DFT results

[PBEsol] monoclinic Cd5Zn2Hf4 in P2/m, no. 10, on the lattice of Hf4Zn2In5: computed band-gap energy = 0.00 eV
[LDA] cubic RuPu in Pm-3m, no. 221 (remark: doubtful): magnetic moment = 2.12 μB per atom
[HSE06] Zr3Ti3Sn2 in P-6m2: near-Fermi-level density of states (DOS, window half-width ≈ 0.2 eV) = 0.641 states/eV per atom
[PET-OMat-S (machine-learned potential)] Ta2Nb2C5 in Cm, +1.2% biaxial strain in the (001) plane: E_strain = 5.669 meV per atom, mean biaxial stress (tension positive) = 6.190 GPa
[r2SCAN+D3(BJ)] orthorhombic Cl in Pbca, no. 61, at 6 GPa: harmonic mean of the directional hole effective masses = 1.504 m_e
[SevenNet-0 (machine-learned potential)] orthorhombic Sn3Cu6AgNi2 in Imm2, no. 44: compression modulus = 126 GPa
[PBEsol] tetragonal Al2Pt2Lu in P4/nmm, no. 129, +2% uniaxial strain along [110], other dimensions held: near-Fermi-level density of states (DOS, window half-width ≈ 0.2 eV) = 0.477 states/eV per atom, E_strain = 4.483 meV per atom, uniaxial stress σ (positive in tension) = 3.978 GPa
[PBEsol] Ir6Pt in C2/m: V/N = 14.2 Å^3/atom
[GW (G0W0@r2SCAN)] orthorhombic BaSi2, +3.6% biaxial strain in the (100) plane: computed band-gap energy = 1.46 eV [measured: unstrained BaSi2 (Pnma): band gap = 1.3 eV]
[AM05] WPt2Co in Cmcm, at 6 GPa: magnetic moment = 0.09 μB per atom
[MACE-MPA-0 (machine-learned potential)] tetragonal Fe8V in I4/mmm, no. 139, +0.75% biaxial strain in the (001) plane: V/N = 12.0 Å^3/atom
[r2SCAN] monoclinic C6H2Cl2O4 in P2_1/c, no. 14, at 1.5 GPa: average electron effective mass = 2.88 m_e
[PBEsol+DMFT] tetragonal Pd6MnTa in P4/mmm, no. 123: largest screened d-shell local moment in the paramagnetic phase = 4.155 μ_B, largest instantaneous d-electron local moment = 4.225 μ_B
[GLLB-SC] M'-type TaYO4, +2.4% shear strain between [100] and [010]: computed minimum direct band gap = 7.123 eV [measured: unstrained TaYO4 (C2/c): optical gap = 5.0 eV (single crystal, absorption edge from Tauc plots of polarized transmittance)]
[LDA] NOCl in Pnma: Hill shear modulus = 8.74 GPa, VRH Young's modulus = 22.84 GPa, isotropic Poisson ratio (VRH) = 0.307
[r2SCAN+SOC] orthorhombic Ag3Ti3Hf3Hg2Mg in Cmm2, no. 35, +0.5% uniaxial strain along [010]: near-Fermi-level density of states (DOS, window half-width ≈ 0.4 eV) = 0.559 states/eV per atom